| Compound | Symmetry | System | Method | Remark | Result | expt. |
|---|---|---|---|---|---|---|
| RaCu$_2$ThS$_4$ | C2/m | - | HSE06 | - | calculated E$_{gap}$ 1.86 eV | - |
| Heusler Ru$_2$TaAl | - | - | r2SCAN | - | crystallographic density D$_x$ 11.73 g/cm^3; formation energy with respect to competing phases -205 meV per atom; cohesive energy (E$_{coh}$) 6.87 eV per atom | - |
| (100)-oriented CsRbLiGaAs$_2$ surface | Pbcm | - | r2SCAN+rVV10 | about 0.5 eV more on a face of like energy | ionization potential (semilocal DFT) 1.37 eV; semilocal electron affinity χ = E$_{vac}$ − E$_C$ 0.01 eV | - |
| (110)-oriented MgTaCoOs surface | F$\bar{4}$3m | - | r2SCAN | - | workfunction 4.51 eV | - |
| Al$_3$O$_4$(OH) | C2 | - | r2SCAN | - | volume 8.0 Å3/atom | - |
| HfZnSi | I4/mmm | - | LDA | - | calculated E$_{gap}$ 0.00 eV | - |
| LiCuGaAlS4 | I-4 | - | HSE06 | - | calculated minimum vertical gap between the valence and conduction bands 3.45 eV; calculated energy gap including spin-orbit interaction 3.44 eV | - |
| ZnGa2SnN4 | Pmn21 | N vacancy | a hydrogen-like model (on r2SCAN's band mass) | a hydrogen-like estimate | E$_C$ − E$_D$ (DD-RSH-CAM) 0.02 eV | - |
| MgCd$_3$O$_4$ | R$\bar{3}$m | - | r2SCAN | - | crystallographic density D$_x$ 7.29 g/cm^3; formation energy with respect to competing phases 45 meV per atom; cohesive energy (E$_{coh}$) 3.68 eV per atom | - |
| (10$\bar{1}$1)-oriented Mn$_9$Pd$_{10}$Ge$_8$ surface | R3 | - | RPBE | - | oxygen adsorption energy calculated with the RPBE functional 0.40 eV | - |
| Li4DyAl8 | I4/mmm | face: (0 0 1) | a learned potential, on slabs that it relaxed and DFT didn't | - | mean surface energy γ of the equilibrium morphology (slabs relaxed by ML force field, not by DFT) 1.04 J/m^2; Wulff area fraction of the main facet family from slabs relaxed with a machine-learning potential but not with DFT 27 %; equilibrium morphology flatness from MLFF-optimised slabs without DFT re-optimisation 1.14; equilibrium crystal shape (ECS) elongation from MLFF-relaxed slabs without DFT relaxation 1; equilibrium morphology sphericity (slabs optimised by ML potential, not by DFT) 0.98; Wulff area fraction of {001} from slabs relaxed with a machine-learned potential and not with DFT 2 % | - |
| PtBe$_{12}$ | I4/mmm | - | r2SCAN | - | net magnetic moment μ 0.00 μB per atom | - |
| CeTi$_{14}$Sn$_4$TcO$_{40}$ | P$\bar{1}$ | - | r2SCAN | - | net magnetic moment μ 0.00 μB per atom | - |
| ZnFe5O9 | P21/c | - | r2SCAN+U | - | net magnetic moment μ 0.00 μB per atom | - |
| Mg$_2$ZnBeTe$_4$ | I$\bar{4}$2m | - | r2SCAN | - | crystallographic density D$_x$ 4.47 g/cm^3; formation energy with respect to competing phases 39 meV per atom; cohesive energy (E$_{coh}$) 2.97 eV per atom | - |
| hexagonal lanthanum oxide | - | - | r2SCAN+rVV10 | - | crystallographic density D$_x$ 6.66 g/cm^3; formation energy with respect to competing phases -452 meV per atom; cohesive energy (E$_{coh}$) 7.12 eV per atom | density = 6.51 g/cm³ (hexagonal, X-ray), cohesive energy = 7.03 eV per atom (with the zero-point motion left in, extrapolated to 0 K, from enthalpies of formation and atomisation) |